Relaxed structures from a DFT study of Rh on Ti's site in SrTiO3 (Pm-3m)

They can include metastable forms and reference structures, such as a clean host or a free molecule. Learned potentials proposed many of the starting structures, and made any amorphous part.

A periodic cell (O78RhSr26Ti25, atomic moments summing to 0.9 μB), relaxed in r2SCAN:
130
Lattice="11.72 3.9067 0 0 11.72 -3.9067 3.9067 0 11.72" pbc="T T T"
Sr 0.006 11.717 -3.903
O 0 5.86 -1.954
O 1.95 7.817 -1.965
O 3.912 9.744 -1.954
Ti 1.954 9.775 -1.954
Ti 5.858 9.766 -1.955
O 7.815 9.756 -1.954
Ti 9.765 9.767 -1.956
O 1.954 11.675 -1.954
O 5.863 11.714 -1.956
O 9.754 11.718 -1.952
O 7.8 13.663 -1.954
Ti 9.776 13.674 -1.955
O 11.71 13.656 -1.954
O 1.953 1.954 -0.004
O 5.845 1.953 0.003
Sr 3.901 3.911 0.004
Sr 7.814 3.906 -0.001
O 1.955 5.882 -0.005
O 5.867 5.857 0.001
O 9.781 5.861 0.003
Sr 3.903 7.817 0
Sr 7.813 7.82 0
Sr 11.726 7.821 0.004
O 1.949 9.747 0.006
O 5.86 9.769 0
O 9.768 9.763 0
Sr 3.901 11.712 -0.004
Sr 7.816 11.713 0
Sr 11.722 11.719 0.001
O 9.76 13.677 -0.001
Rh 1.954 1.954 1.954
O 3.911 1.957 1.954
Ti 5.877 1.95 1.951
O 5.877 3.912 1.952
O 9.752 3.901 1.954
O 1.952 3.952 1.954
Ti 1.95 5.854 1.955
O 3.917 5.878 1.952
Ti 5.852 5.86 1.954
O 7.828 5.87 1.953
Ti 9.753 5.861 1.956
O 11.718 5.855 1.954
O 1.955 7.811 1.967
O 5.875 7.815 1.95
O 9.766 7.819 1.955
Ti 1.952 9.76 1.953
O 3.907 9.766 1.955
Ti 5.863 9.765 1.955
O 7.812 9.777 1.953
Ti 9.77 9.767 1.955
O 11.714 9.79 1.954
O 5.856 11.725 1.955
O 9.755 11.726 1.955
Ti 9.767 13.674 1.952
O 11.716 13.673 1.955
O 13.673 15.621 1.962
O 1.954 1.953 3.912
O 5.849 1.952 3.904
Sr 3.902 3.91 3.901
Sr 7.813 3.908 3.907
Sr 11.725 3.903 3.905
O 5.866 5.855 3.903
O 9.782 5.859 3.904
Sr 3.904 7.815 3.906
Sr 7.811 7.82 3.906
Sr 11.725 7.817 3.904
O 5.859 9.765 3.903
O 9.767 9.767 3.908
O 13.675 9.78 3.915
Sr 3.906 11.709 3.907
Sr 7.813 11.714 3.905
Sr 11.723 11.719 3.907
O 9.757 13.677 3.909
O 13.667 13.67 3.913
O 5.861 7.81 5.844
O 5.86 11.718 5.85
O 3.904 1.953 5.851
Ti 5.859 1.952 5.852
O 7.807 1.96 5.858
O 5.856 3.905 5.858
O 9.769 3.908 5.858
O 3.909 5.86 5.857
Ti 5.859 5.863 5.858
O 7.818 5.858 5.852
Ti 9.766 5.86 5.862
O 11.726 5.86 5.853
Ti 13.674 5.858 5.874
O 9.768 7.811 5.858
O 13.674 7.816 5.872
O 3.906 9.767 5.862
Ti 5.86 9.769 5.862
O 7.814 9.765 5.861
Ti 9.767 9.765 5.86
O 11.719 9.767 5.86
Ti 13.675 9.764 5.858
O 9.763 11.722 5.862
O 13.672 11.723 5.875
Ti 9.764 13.675 5.858
O 11.715 13.677 5.866
Ti 13.674 13.672 5.86
O 5.852 1.955 7.82
Sr 3.91 3.918 7.813
Sr 7.811 3.914 7.813
Sr 11.72 3.902 7.814
O 5.866 5.865 7.807
O 9.774 5.857 7.812
O 13.682 5.857 7.807
Sr 3.909 7.812 7.814
Sr 7.809 7.814 7.816
Sr 11.72 7.817 7.815
O 5.858 9.752 7.805
O 9.767 9.765 7.812
O 13.676 9.768 7.817
Sr 7.808 11.716 7.817
Sr 11.723 11.714 7.812
O 13.668 13.68 7.816
O 3.91 1.953 9.776
Ti 5.859 1.957 9.754
O 7.807 1.955 9.773
O 5.86 3.914 9.759
O 9.763 3.906 9.77
O 13.679 3.909 9.768
Ti 5.86 5.869 9.77
O 7.816 5.862 9.767
Ti 9.765 5.861 9.771
O 11.726 5.852 9.77
Ti 13.676 5.859 9.774
O 9.779 7.808 9.767
O 13.678 7.808 9.765

A periodic cell (O78RhSr26Ti25, charge +2, atomic moments summing to 2.7 μB), relaxed in r2SCAN:
130
Lattice="11.72 3.9067 0 0 11.72 -3.9067 3.9067 0 11.72" pbc="T T T"
O 0.004 5.866 -1.955
O 5.857 7.82 -1.952
Ti 1.969 9.695 -1.952
O 3.901 9.785 -1.951
Ti 5.868 9.769 -1.957
O 7.813 9.782 -1.955
Ti 9.77 9.765 -1.955
O 5.842 11.732 -1.951
O 9.773 11.727 -1.96
O 1.953 11.757 -1.952
O 7.807 13.682 -1.956
Ti 9.803 13.672 -1.956
O 11.727 13.691 -1.954
O 1.953 7.82 -1.944
O 1.952 1.954 0.037
O 5.841 1.957 0.006
Sr 3.921 3.917 -0.016
Sr 7.808 3.905 -0.016
O 1.955 5.845 0.004
O 5.864 5.862 0.005
O 9.782 5.859 0.007
Sr 3.922 7.818 -0.002
Sr 7.8 7.826 -0.004
Sr 11.704 7.829 -0.01
O 1.95 9.781 -0.005
O 5.861 9.769 0.002
O 9.766 9.765 -0.002
Sr 3.921 11.703 0.01
Sr 7.829 11.706 0.004
Sr 11.703 11.717 0.002
O 9.761 13.674 -0.005
Ti 5.931 1.953 1.938
O 9.781 3.912 1.95
O 1.95 7.807 1.944
O 7.807 13.669 1.948
Rh 1.953 1.953 1.954
O 3.869 1.956 1.954
O 1.952 3.87 1.952
O 5.843 3.902 1.958
O 3.897 5.843 1.953
Ti 1.935 5.93 1.952
Ti 5.819 5.861 1.956
O 7.818 5.851 1.955
Ti 9.694 5.858 1.969
O 11.757 5.857 1.953
O 5.853 7.807 1.959
O 9.783 7.801 1.951
O 11.724 9.747 1.951
Ti 1.949 9.803 1.957
O 3.902 9.761 1.954
Ti 5.858 9.766 1.953
O 7.814 9.751 1.956
Ti 9.759 9.764 1.957
O 5.86 11.718 1.958
O 9.77 11.714 1.953
Ti 9.766 13.675 1.952
O 11.719 13.668 1.952
O 1.954 1.952 3.87
O 5.845 1.953 3.899
Sr 3.914 3.923 3.922
Sr 7.816 3.909 3.922
Sr 11.704 3.896 3.924
O 1.955 5.846 3.895
O 5.864 5.859 3.907
O 9.784 5.857 3.901
Sr 3.909 7.828 3.919
Sr 7.802 7.822 3.919
Sr 11.703 7.83 3.925
O 5.859 9.772 3.913
O 9.767 9.762 3.906
Sr 3.908 11.703 3.909
Sr 7.823 11.707 3.895
Sr 11.707 11.731 3.917
O 9.755 13.675 3.907
O 13.668 13.68 3.9
O 1.952 0.007 5.845
O 3.902 1.948 5.843
Ti 5.86 1.948 5.821
O 11.73 5.859 5.846
O 13.677 7.807 5.84
O 13.672 11.72 5.847
O 5.86 3.902 5.865
O 9.769 3.905 5.859
O 3.909 5.859 5.857
Ti 5.859 5.857 5.857
O 7.819 5.859 5.855
Ti 9.767 5.863 5.867
Ti 13.673 5.874 5.934
O 5.861 7.814 5.873
O 9.77 7.812 5.86
O 3.904 9.769 5.862
Ti 5.862 9.759 5.861
O 7.812 9.767 5.863
Ti 9.767 9.766 5.86
O 11.721 9.767 5.857
Ti 13.672 9.773 5.858
O 5.858 11.726 5.879
O 9.762 11.722 5.859
Ti 9.762 13.673 5.853
O 11.713 13.678 5.865
Ti 13.672 13.678 5.861
O 5.85 1.951 7.819
Sr 3.906 3.922 7.809
Sr 7.825 3.912 7.798
Sr 11.706 3.903 7.829
O 5.865 5.855 7.819
O 9.777 5.861 7.813
O 13.683 5.862 7.808
Sr 3.903 7.8 7.8
Sr 7.825 7.803 7.804
Sr 11.711 7.825 7.825
O 5.858 9.781 7.825
O 9.766 9.771 7.814
O 13.675 9.761 7.806
Sr 7.829 11.702 7.795
Sr 11.731 11.712 7.799
O 13.668 13.677 7.812
Sr 15.619 15.609 7.799
Ti 5.859 1.937 9.692
O 3.911 1.958 9.783
O 7.801 1.956 9.78
O 5.86 3.9 9.782
O 9.762 3.91 9.768
O 13.674 3.912 9.759
Ti 5.863 5.824 9.764
O 7.814 5.867 9.768
Ti 9.766 5.861 9.771
O 11.726 5.864 9.774
Ti 13.675 5.862 9.806
O 13.674 7.814 9.762

A periodic cell (O36RhSr12Ti11, charge -1), relaxed in r2SCAN with forces of up to 0.35 eV/Å left:
60
Lattice="3.9067 7.8133 3.9067 3.9067 3.9067 -7.8133 -3.9067 7.8133 -3.9067" pbc="T T T"
Ti 1.934 9.754 -9.784
Rh 1.938 13.64 -9.769
O 1.947 7.776 -9.636
O 1.952 15.65 -9.642
Sr 3.893 7.775 -7.816
O 2.03 9.851 -7.822
Sr -0.01 11.694 -7.84
O 1.842 13.513 -7.767
Sr 3.879 15.583 -7.821
O 3.835 5.835 -5.954
O 1.905 7.782 -6.013
O -0.013 9.757 -5.982
O 1.916 15.6 -5.993
Ti 1.956 5.832 -5.871
Ti -1.959 9.746 -5.855
Ti 1.941 9.732 -5.877
Ti 5.847 9.723 -5.869
Ti 1.928 13.635 -5.889
O 3.89 13.651 -5.949
O -0.019 5.822 -5.785
O -1.948 7.777 -5.752
O 3.884 9.739 -5.791
O -0.025 13.623 -5.765
O 3.885 17.524 -5.789
O 1.933 3.87 -5.72
O 1.941 11.683 -5.723
O -1.88 9.868 -3.972
O 2 5.979 -3.911
Sr -0.025 7.785 -3.915
Sr 3.9 7.774 -3.927
O 1.871 9.584 -3.931
O 5.929 9.892 -3.917
Sr -0.019 11.688 -3.908
Sr 3.888 11.689 -3.916
O 5.753 13.495 -3.922
O 2.018 13.773 -3.915
Sr 3.886 15.596 -3.926
O 1.93 3.876 -2.122
O -1.985 7.73 -2.109
O 3.895 9.738 -2.06
O 1.943 11.692 -2.118
O -0.011 13.668 -2.053
O -0.012 5.817 -2.047
Ti 1.934 5.832 -1.966
Ti 1.917 9.736 -1.971
Ti 5.835 9.736 -1.96
Ti 1.945 13.646 -1.97
O 0.039 9.734 -1.89
O 1.958 7.777 -1.825
O 1.844 5.702 -0.021
Sr -0.029 7.794 -0.029
Sr 3.891 7.787 -0.007
O 5.76 9.604 -0.015
O 2.026 9.879 -0.014
Sr 3.889 11.695 -0.02
O 1.85 13.492 -0.017
Sr -0.006 15.608 -0.019
O 1.918 7.786 1.789
Ti 1.938 9.736 1.939
O 3.884 9.721 2.018

A periodic cell (O78RhSr26Ti25, charge -1), relaxed in r2SCAN:
130
Lattice="11.72 3.9067 0 0 11.72 -3.9067 3.9067 0 11.72" pbc="T T T"
O 1.945 11.671 -2.065
O 9.752 11.711 -2.066
Ti 1.942 9.784 -1.961
O 3.911 9.751 -2.014
Ti 5.853 9.769 -1.955
Ti 9.761 9.764 -1.96
O 7.811 13.666 -2.015
Ti 9.754 13.674 -1.958
O 1.952 7.811 -1.859
O 7.813 9.743 -1.901
O 11.711 13.652 -1.901
O 5.875 11.705 -1.848
O 2.002 2.055 -0.051
Sr 0.002 0.011 -0.003
Sr 3.898 3.904 0.009
Sr 7.811 3.902 -0.004
O 9.696 5.749 -0.009
O 1.894 5.769 -0.009
O 5.91 5.966 -0.004
Sr 3.899 7.812 -0.002
Sr 7.814 7.809 -0.005
Sr 11.726 7.804 0.001
O 5.804 9.653 -0.007
O 2.01 9.857 0.004
O 9.816 9.877 0.001
Sr 3.897 11.724 -0.009
Sr 7.812 11.722 -0.004
Sr 11.72 11.72 -0.003
O 9.712 13.564 -0.004
O 5.869 3.91 1.836
O 9.745 7.824 1.84
O 5.852 11.721 1.834
Rh 1.951 1.952 1.948
O 3.91 5.879 1.895
Ti 9.784 5.858 1.943
O 11.67 5.865 1.9
O 1.947 7.813 1.853
Ti 1.952 9.753 1.947
O 7.809 9.787 1.894
Ti 9.772 9.762 1.948
O 11.721 13.684 1.889
O 3.951 1.945 1.999
Ti 5.838 1.954 1.957
Ti 1.957 5.838 1.954
Ti 5.869 5.859 1.951
O 7.811 5.863 2.007
O 3.905 9.765 2.006
Ti 5.863 9.765 1.953
O 11.711 9.777 2.006
Ti 9.763 13.671 1.955
O 9.752 3.9 2.063
O 1.958 3.952 2.057
O 5.871 7.818 2.057
O 9.767 11.727 2.064
O 1.901 1.846 3.948
O 5.924 2.059 3.907
Sr 3.899 3.892 3.902
Sr 7.81 3.908 3.903
Sr 11.722 3.906 3.89
O 5.798 5.745 3.898
O 2.002 5.979 3.914
O 9.801 5.973 3.912
Sr 3.91 7.811 3.899
Sr 7.815 7.81 3.902
Sr 11.728 7.8 3.895
O 9.714 9.654 3.904
O 5.912 9.871 3.896
Sr 3.906 11.72 3.904
Sr 7.811 11.722 3.906
Sr 11.717 11.714 3.903
O 13.62 13.558 3.91
O 9.834 13.788 3.9
O 9.762 3.909 5.741
O 5.854 7.808 5.729
O 9.762 11.717 5.74
O 3.911 1.958 5.822
Ti 13.67 5.847 5.833
O 7.803 5.861 5.805
O 13.665 7.821 5.764
O 3.907 9.767 5.799
O 11.716 9.768 5.806
Ti 5.855 1.952 5.865
O 7.816 1.954 5.917
O 3.901 5.857 5.912
Ti 5.86 5.865 5.857
Ti 9.765 5.857 5.851
O 11.708 5.856 5.922
Ti 5.854 9.77 5.86
O 7.811 9.759 5.909
Ti 9.764 9.764 5.857
Ti 13.676 9.758 5.853
O 5.864 11.708 5.947
Ti 9.76 13.675 5.863
O 11.724 13.671 5.907
Ti 13.668 13.668 5.855
O 5.858 3.906 5.959
O 13.677 3.901 5.98
O 9.765 7.812 5.97
O 13.673 11.722 5.984
O 5.815 1.842 7.808
Sr 3.906 3.902 7.808
Sr 7.804 3.903 7.812
Sr 11.722 3.909 7.808
O 9.693 5.742 7.812
O 5.907 5.972 7.803
O 13.714 5.971 7.81
Sr 3.9 7.815 7.814
Sr 7.811 7.815 7.812
Sr 11.719 7.807 7.807
O 5.807 9.645 7.8
O 13.619 9.658 7.818
O 9.815 9.873 7.808
Sr 7.802 11.729 7.819
Sr 11.713 11.722 7.811
O 9.726 13.558 7.8
O 13.73 13.786 7.814
O 5.854 3.91 9.643
O 9.763 7.803 9.648
O 7.82 1.951 9.695
O 13.672 3.905 9.657
O 3.903 5.857 9.71
O 11.712 5.854 9.7
O 3.898 1.944 9.798
Ti 5.861 1.962 9.782
Ti 5.856 5.87 9.77
O 7.806 5.851 9.822
Ti 9.765 5.862 9.761
Ti 13.675 5.858 9.751
O 9.762 3.901 9.877
O 13.676 7.808 9.88

A periodic cell (O78RhSr26Ti25, charge +1, atomic moments summing to 1.9 μB), relaxed in r2SCAN:
130
Lattice="11.72 3.9067 0 0 11.72 -3.9067 3.9067 0 11.72" pbc="T T T"
Sr 11.719 15.611 -3.896
Ti 1.959 9.744 -1.951
Ti 5.86 9.769 -1.954
O 7.819 9.805 -1.967
Ti 9.765 9.768 -1.954
O 2.015 11.706 -2.035
O 9.81 11.716 -2.022
Ti 9.779 13.678 -1.955
O 11.712 13.713 -1.963
O 1.904 7.817 -1.876
O 3.911 9.7 -1.937
O 5.815 11.717 -1.894
O 7.804 13.61 -1.935
Sr 3.92 3.915 -0.002
Sr 7.809 3.904 0.002
O 1.973 5.791 0.006
O 9.788 5.797 0.003
O 5.855 5.913 0.005
Sr 3.918 7.815 0.001
Sr 7.806 7.823 0.007
Sr 11.716 7.83 0.007
O 5.874 9.716 0.005
O 1.935 9.839 -0.001
O 9.758 9.817 0
Sr 3.915 11.703 -0.004
Sr 7.827 11.709 -0.004
Sr 11.709 11.721 0.001
O 9.776 13.623 0
O 1.933 2.032 0.068
O 3.925 2.018 1.934
Ti 5.889 1.951 1.933
O 5.933 3.914 1.905
O 7.828 5.925 1.938
O 2.004 7.812 1.88
O 9.818 7.817 1.899
O 3.906 9.814 1.943
O 11.719 9.834 1.941
O 5.899 11.726 1.903
Rh 1.957 1.955 1.957
O 1.897 3.923 2.039
O 9.698 3.901 2.006
O 3.918 5.824 1.968
O 11.708 5.796 1.978
Ti 1.947 5.886 1.954
Ti 5.85 5.856 1.955
Ti 9.745 5.861 1.974
O 5.822 7.818 2.027
O 7.813 9.728 1.973
Ti 1.955 9.775 1.956
Ti 5.867 9.762 1.955
Ti 9.77 9.765 1.957
O 9.714 11.726 2.009
O 11.72 13.629 1.973
Ti 9.767 13.671 1.95
O 1.978 1.876 3.845
O 5.846 2.015 3.908
Sr 3.914 3.922 3.898
Sr 7.82 3.911 3.907
Sr 11.708 3.9 3.914
O 5.886 5.796 3.911
O 9.751 5.911 3.909
Sr 3.91 7.816 3.911
Sr 7.811 7.816 3.912
Sr 11.708 7.827 3.912
O 9.779 9.717 3.909
O 5.845 9.847 3.919
O 13.666 9.843 3.903
Sr 3.904 11.696 3.908
Sr 7.83 11.704 3.896
Sr 11.715 11.724 3.916
O 13.688 13.617 3.904
O 9.734 13.727 3.912
Ti 5.864 1.949 5.812
O 9.816 3.908 5.813
O 3.911 5.9 5.847
O 11.735 5.903 5.818
O 5.903 7.812 5.8
O 13.718 7.805 5.755
O 9.804 11.722 5.816
O 11.718 13.721 5.842
O 3.902 1.911 5.851
O 7.807 2.004 5.852
O 5.817 3.902 5.931
O 13.63 3.918 5.903
O 7.82 5.814 5.883
Ti 5.861 5.856 5.856
Ti 9.765 5.861 5.867
Ti 13.674 5.869 5.94
O 9.733 7.812 5.91
O 3.907 9.728 5.877
O 11.725 9.725 5.872
Ti 5.864 9.759 5.866
O 7.813 9.809 5.853
Ti 9.769 9.765 5.861
Ti 13.675 9.771 5.855
O 13.636 11.722 5.924
Ti 9.768 13.674 5.854
Ti 13.676 13.676 5.864
O 5.82 11.73 5.969
O 5.863 1.882 7.828
Sr 3.915 3.929 7.812
Sr 7.823 3.917 7.801
Sr 11.711 3.898 7.829
O 9.803 5.808 7.813
O 5.851 5.916 7.821
O 13.676 5.933 7.804
Sr 3.908 7.81 7.811
Sr 7.82 7.81 7.81
Sr 11.708 7.827 7.828
O 5.87 9.692 7.821
O 13.692 9.688 7.806
O 9.758 9.817 7.815
Sr 7.828 11.706 7.812
Sr 11.726 11.717 7.808
O 9.787 13.623 7.816
O 13.652 13.739 7.813
Ti 5.863 1.943 9.689
O 5.907 3.898 9.73
O 13.722 3.911 9.7
O 9.824 7.809 9.716
O 7.802 1.912 9.815
O 3.916 1.995 9.78
O 9.721 3.907 9.82
O 3.912 5.814 9.781
O 11.732 5.809 9.781
Ti 5.861 5.853 9.77
O 7.817 5.907 9.753
Ti 9.769 5.865 9.773
Ti 13.674 5.861 9.816
O 13.64 7.806 9.822

A periodic cell (O36RhSr12Ti11, atomic moments summing to 0.9 μB), relaxed in r2SCAN with forces of up to 0.35 eV/Å left:
60
Lattice="3.9067 7.8133 3.9067 3.9067 3.9067 -7.8133 -3.9067 7.8133 -3.9067" pbc="T T T"
O 0.013 9.887 -9.703
O 2.048 9.751 -7.819
Sr 0.015 11.701 -7.821
O 1.883 13.634 -7.768
O 0.019 9.603 -5.957
O 3.911 5.694 -5.93
Ti 1.951 5.839 -5.867
O 2.108 7.784 -5.885
Ti -1.93 9.746 -5.862
Ti 1.969 9.745 -5.873
O 3.923 13.513 -5.926
Ti 1.976 13.646 -5.874
O 2.101 15.612 -5.864
O 5.727 15.609 -5.858
O 0.016 5.971 -5.799
O 5.731 7.797 -5.846
O 3.927 9.874 -5.801
O 1.83 11.687 -5.837
O -1.851 9.756 -3.972
O 2.025 5.869 -3.908
Sr 0.018 7.797 -3.906
Sr 3.924 7.787 -3.927
O 1.902 9.713 -3.918
O 5.948 9.771 -3.906
Sr 0.017 11.694 -3.916
Sr 3.918 11.702 -3.916
O 5.799 13.638 -3.915
O 2.039 13.656 -3.908
Sr 3.919 15.595 -3.923
O 2.097 3.889 -1.996
O 0.001 5.705 -2.03
Ti -1.928 5.823 -1.96
Ti 1.98 5.836 -1.96
O -1.801 7.784 -1.98
O 3.912 9.612 -2.033
Rh -1.941 9.748 -1.97
Ti 1.99 9.743 -1.971
Ti 5.891 9.742 -1.96
O 2.09 11.689 -1.978
O 0.008 13.511 -2.034
Ti 1.958 13.653 -1.959
O 1.824 15.594 -1.965
O 0.006 2.066 -1.905
O 3.91 5.971 -1.876
O 1.82 7.795 -1.944
O 0.019 9.882 -1.895
O 5.742 11.705 -1.942
Sr 0.025 3.878 -0.004
O 1.883 5.827 -0.007
Sr 0.018 7.794 -0.018
Sr 3.929 7.799 -0.01
O 5.796 9.736 -0.011
O 2.036 9.758 -0.001
Sr 0.011 11.698 -0.016
Sr 3.932 11.694 -0.012
O 1.892 13.625 -0.013
Sr 0.023 15.606 -0.007
Ti 1.965 5.852 1.944
O 2.104 7.783 1.936
Ti 1.979 9.746 1.941

A periodic cell (O78RhSr26Ti25, atomic moments summing to 0.9 μB), relaxed in r2SCAN:
130
Lattice="11.72 3.9067 0 0 11.72 -3.9067 3.9067 0 11.72" pbc="T T T"
O 1.877 7.818 -1.96
Ti 1.947 9.741 -1.96
O 3.89 9.704 -1.982
Ti 5.853 9.758 -1.958
Ti 9.761 9.755 -1.961
O 2.012 11.706 -1.963
O 5.773 11.716 -1.956
O 9.822 11.716 -1.957
O 7.796 13.597 -1.986
Ti 9.767 13.663 -1.96
O 7.8 9.825 -1.937
O 11.71 13.745 -1.936
O 1.978 1.948 -0.051
Sr 3.893 3.893 -0.002
Sr 7.803 3.897 -0.013
O 5.874 5.849 -0.005
O 9.719 5.844 -0.011
O 1.917 5.854 -0.011
Sr 3.898 7.805 -0.005
Sr 7.801 7.803 -0.008
Sr 11.711 7.797 -0.006
O 1.965 9.749 -0.001
O 5.825 9.754 -0.008
O 9.776 9.754 -0.005
Sr 3.896 11.715 -0.006
Sr 7.808 11.708 -0.001
Sr 11.706 11.708 -0.005
O 9.729 13.662 -0.007
Rh 1.943 1.944 1.948
O 5.91 3.892 1.941
O 3.891 5.768 1.925
Ti 9.74 5.849 1.946
O 11.704 5.772 1.914
Ti 5.841 5.85 1.948
O 2.004 7.787 1.949
O 5.78 7.795 1.945
O 9.832 7.795 1.943
O 7.804 9.683 1.925
Ti 1.941 9.769 1.948
Ti 9.755 9.755 1.949
O 5.908 11.705 1.944
O 9.701 11.704 1.949
O 11.713 13.598 1.918
Ti 5.871 1.943 1.95
O 3.9 2.017 1.981
O 1.87 3.898 1.952
O 9.69 3.899 1.952
Ti 1.939 5.869 1.951
O 7.808 5.913 1.974
O 3.894 9.809 1.967
Ti 5.847 9.757 1.95
O 11.712 9.807 1.968
Ti 9.757 13.664 1.952
O 1.907 1.936 3.947
O 5.888 1.945 3.907
Sr 3.894 3.894 3.905
Sr 7.804 3.895 3.907
Sr 11.712 3.899 3.901
O 5.823 5.839 3.896
O 1.963 5.857 3.908
O 9.777 5.852 3.906
Sr 3.896 7.808 3.908
Sr 7.798 7.803 3.905
Sr 11.712 7.798 3.901
O 5.869 9.75 3.894
O 9.735 9.745 3.9
Sr 3.896 11.713 3.901
Sr 7.801 11.711 3.902
Sr 11.708 11.712 3.908
O 13.639 13.643 3.903
O 9.799 13.666 3.898
O 3.902 1.885 5.839
O 9.813 3.894 5.85
O 7.798 5.793 5.828
Ti 13.664 5.854 5.845
O 5.894 7.801 5.838
O 3.895 9.709 5.832
O 11.709 9.702 5.834
O 5.801 11.704 5.839
O 9.803 11.708 5.847
Ti 5.85 1.944 5.859
O 7.808 1.993 5.889
O 5.796 3.895 5.86
O 13.605 3.885 5.878
Ti 9.759 5.849 5.853
O 3.894 5.899 5.876
Ti 5.852 5.852 5.856
O 11.701 5.9 5.902
O 9.702 7.801 5.86
O 13.715 7.808 5.87
Ti 5.849 9.76 5.855
O 7.802 9.804 5.875
Ti 9.756 9.755 5.856
Ti 13.667 9.755 5.856
O 13.614 11.711 5.87
Ti 9.753 13.665 5.856
O 11.712 13.713 5.878
Ti 13.66 13.661 5.853
O 5.826 1.937 7.81
Sr 3.899 3.893 7.808
Sr 7.802 3.894 7.805
Sr 11.708 3.899 7.811
O 9.712 5.845 7.811
O 5.87 5.868 7.805
O 13.687 5.853 7.806
Sr 3.895 7.799 7.802
Sr 7.802 7.799 7.803
Sr 11.711 7.8 7.809
O 5.824 9.746 7.8
O 9.774 9.763 7.808
O 13.64 9.762 7.814
Sr 7.801 11.715 7.809
Sr 11.714 11.709 7.8
O 9.733 13.657 7.803
O 13.686 13.671 7.812
Sr 15.619 15.618 7.801
O 7.81 1.897 9.713
O 5.9 3.906 9.737
O 3.895 5.795 9.741
O 11.703 5.802 9.727
Ti 5.853 1.942 9.771
O 3.89 1.992 9.775
O 9.701 3.897 9.766
O 13.71 3.896 9.754
Ti 5.85 5.841 9.764
Ti 13.666 5.849 9.755
O 7.796 5.91 9.79
Ti 9.755 5.85 9.759
O 9.806 7.808 9.76
O 13.606 7.805 9.763

A periodic cell (O36RhSr12Ti11, charge +3), relaxed in HSE06 with forces of up to 0.20 eV/Å left:
60
Lattice="3.9067 7.8133 3.9067 3.9067 3.9067 -7.8133 -3.9067 7.8133 -3.9067" pbc="T T T"
O 1.952 7.826 -9.765
Ti 1.964 9.684 -9.752
O 0.011 9.786 -9.771
Rh 1.948 13.671 -9.762
O 1.953 13.671 -7.885
O 1.97 5.859 -7.816
Sr -0.006 7.813 -7.799
Sr 3.896 7.834 -7.817
O -1.948 9.761 -7.81
O 1.941 9.786 -7.82
Sr -0.018 11.711 -7.791
Sr 3.906 11.698 -7.806
Sr 3.912 15.628 -7.798
Ti -1.954 9.762 -5.964
O 0.007 5.855 -5.853
Ti 1.843 5.856 -5.857
O 3.978 5.862 -5.863
O 1.964 7.81 -5.876
Ti 1.948 9.766 -5.856
Ti 5.845 9.848 -5.872
O 1.965 11.723 -5.871
O 0.02 13.679 -5.883
O 3.909 13.67 -5.879
Ti 5.858 13.673 -5.859
O 1.976 15.63 -5.882
O 3.911 9.75 -5.848
O -0.019 9.761 -5.829
Ti 1.948 13.675 -5.75
Sr 0.013 3.906 -3.907
O -1.961 5.873 -3.898
O 1.98 5.856 -3.928
Sr 0.019 7.809 -3.915
Sr 3.882 7.821 -3.89
O 5.863 9.748 -3.918
O 1.92 9.769 -3.889
Sr 0.011 11.725 -3.927
Sr 3.889 11.718 -3.903
Sr 7.797 11.717 -3.914
O 1.948 13.679 -3.914
O -1.964 9.769 -3.834
O 1.955 3.901 -1.954
O -0.005 5.87 -1.963
Ti 1.951 5.86 -1.954
O 1.952 7.818 -1.952
O -1.939 7.87 -1.959
Ti 2.056 9.77 -1.954
O 3.902 9.77 -1.959
Ti 5.907 9.766 -2.002
O -1.952 11.661 -1.966
O 5.879 11.716 -1.976
O -0.001 1.954 -1.939
O -0.074 9.766 -1.941
O 1.946 11.724 -1.949
O -0.01 13.658 -1.947
Ti 1.896 13.672 -1.897
O 1.948 15.622 -1.945
O 1.961 5.844 0.005
Sr 3.908 7.812 -0.012
O 1.939 9.767 0
O 1.951 7.799 1.951

A periodic cell (O36RhSr12Ti11, charge +2, net moment 3 μB), relaxed in HSE06 with forces of up to 0.16 eV/Å left:
60
Lattice="3.9067 7.8133 3.9067 3.9067 3.9067 -7.8133 -3.9067 7.8133 -3.9067" pbc="T T T"
O 1.953 7.827 -9.764
O 0.004 9.776 -9.768
O 1.95 15.578 -9.766
O 1.952 13.672 -7.867
O 1.96 5.857 -7.816
Sr -0.003 7.812 -7.803
O -1.954 9.758 -7.805
O 1.951 9.778 -7.822
Sr -0.001 11.724 -7.803
Sr 3.903 11.717 -7.816
Sr 3.907 15.611 -7.812
Ti -1.956 9.764 -5.951
O 1.967 3.904 -5.863
O 0.009 5.855 -5.858
Ti 1.86 5.858 -5.862
O 3.962 5.857 -5.862
O 1.966 7.806 -5.867
O -0.006 9.761 -5.852
Ti 1.944 9.766 -5.852
O 3.913 9.759 -5.854
Ti 5.838 9.835 -5.881
O 1.957 11.727 -5.87
O 0.006 13.678 -5.869
O 3.909 13.673 -5.868
Ti 5.858 13.673 -5.86
O 1.959 15.629 -5.877
O -1.96 7.811 -5.844
Ti 1.954 13.674 -5.769
Sr 0.01 3.905 -3.908
O -1.958 5.867 -3.902
O 1.965 5.857 -3.913
Sr 0.008 7.818 -3.908
Sr 3.897 7.807 -3.906
O -1.952 9.767 -3.853
O 1.94 9.768 -3.9
O 5.864 9.758 -3.911
Sr -0.001 11.714 -3.918
Sr 3.895 11.72 -3.906
O 1.953 13.68 -3.916
O -0.008 5.867 -1.96
Ti 1.96 5.859 -1.962
O -1.951 7.861 -1.955
Rh -1.954 9.766 -1.954
O -0.056 9.769 -1.952
Ti 2.045 9.767 -1.952
O 3.897 9.771 -1.956
Ti 5.913 9.767 -2.006
O 1.939 11.722 -1.951
O -0.005 13.663 -1.952
O -0.003 1.953 -1.946
O 1.949 3.899 -1.944
Ti -1.934 5.79 -1.933
O 1.939 7.82 -1.947
Ti 1.898 13.672 -1.901
Sr -0.002 0.014 -0.002
Sr 0.002 3.908 0.002
O 1.955 5.848 0.008
Sr 3.907 7.813 -0.011
O 1.946 9.769 0.002
O 1.953 7.799 1.95
